| crystal | space group | system | theory | remark | result | experiment |
|---|---|---|---|---|---|---|
| Co2Ga3 | P-3m1 | - | r2SCAN+SOC | - | magnetocrystalline anisotropy constant -0.045 MJ/m³; magnetic anisotropy energy (MAE) -0.0095 meV per magnetic atom | - |
| La4Ir2Au | Pnma | 197Au Mössbauer spectrum | DFT (r2SCAN) | - | QS(Au) 0.54 mm/s; electric field gradient V_zz at Au 5.13 ×10²¹ V/m²; electric field gradient asymmetry η at the gold nucleus 0.07 | - |
| TiNi2Ir | P4/mmm, tetragonal | - | r2SCAN+SOC | - | magnetocrystalline anisotropy constant -1.07 MJ/m³; magnetic anisotropy energy (MAE) -0.17 meV per magnetic atom | - |
| Mn2Pd7Au2 | Imm2, orthorhombic | - | r2SCAN+SOC | - | orbital magnetic moment of manganese with spins along the b axis 0.020 μ_B; local orbital moment on Mn for spin quantisation along the a axis 0.017 μ_B | - |
| OsSbTe | P2_1/c, monoclinic | Mössbauer signal from 189Os nuclei | DFT (r2SCAN) | - | nuclear quadrupole coupling constant of osmium -9.64 mm/s; electric field gradient V_zz at Os -13.5 ×10²¹ V/m²; electric field gradient asymmetry η at the osmium nucleus 0.47 | - |
| NaEuPO4 | Cmcm | - | r2SCAN+U | - | T_C 3.5 K; mean-field transition temperature T_MF 11 K; Weiss temperature 11 K; magnon band width 1.7 meV; spin-wave stiffness 0.84 meV Å²; micromagnetic exchange stiffness 0.02 pJ/m | - |
| diyttrium tricarbonate | I2_13, cubic | O self-interstitial (O_{i}) | DD-RSH-CAM | - | acceptor level (0/−) above E_v 5.71 eV; acceptor level (0/−) below E_c 4.75 eV | - |
| CuAlTe2 | I-42d | - | GW (G₀W₀@r2SCAN) | - | theoretical VBM–CBM gap 2.5 eV | band gap = 2.06 eV |
| potassium lanthanum sulfide | R-3m, rhombohedral | La on the K site (La_{K}) | r2SCAN+rVV10 with HSE06 band edges | further charges may be stable | donor level (+/0) below E_c 0.18 eV | - |
| HfZr2AuN | P4/mmm, tetragonal | - | DFT (r2SCAN) | - | electric field gradient V_zz at Hf -35.3 ×10²¹ V/m²; Hf quadrupolar coupling constant C_Q (absolute value) 2876 MHz; Hf NQR frequency ν_NQR (highest line) 616 MHz | - |
| Y2Co | C2/m, monoclinic | - | DFT (r2SCAN) | - | magnon band width 391 meV; max. magnon speed 66 km s⁻¹; lowest magnon velocity 49 km s⁻¹ | - |
| BaCa2(CO3)2F2 | Cmcm, orthorhombic | substitutional La impurity at the Ba site (La_{Ba}), under the most favorable growth conditions for the defect | r2SCAN with HSE06 band edges | further charges may be stable | formation energy with the Fermi level at midgap 0.61 eV | - |
| Al4SiC4 | P63mc | - | HSE06+SOC | - | Seebeck coefficient at zero doping and 900 K with 1/τ(E) ∝ DOS(E) -1056 μV K⁻¹ | - |
| HgNp(PO4)2 | C2/m, monoclinic | - | r2SCAN+U | - | electric field gradient V_zz at Hg -58.0 ×10²¹ V/m²; electric field gradient asymmetry η at the mercury nucleus 0.04; Hg quadrupolar coupling constant C_Q (absolute value) 543 MHz; Hg NQR frequency ν_NQR (highest line) 271 MHz | - |
| ordered Sr0.5Ca0.5Au | P4/mmm, tetragonal | Mössbauer signal from 197Au nuclei | DFT (r2SCAN) | - | QS(Au) -0.21 mm/s; electric field gradient V_zz at Au -2.02 ×10²¹ V/m²; electric field gradient asymmetry η at the gold nucleus 0.00 | - |
| ilmenite-type zinc metagermanate | - | Zn vacancy (V_{Zn}) | hybrid DFT (HSE06) | further charges may be stable | triple donor level (3+/2+) above E_v 0.72 eV | - |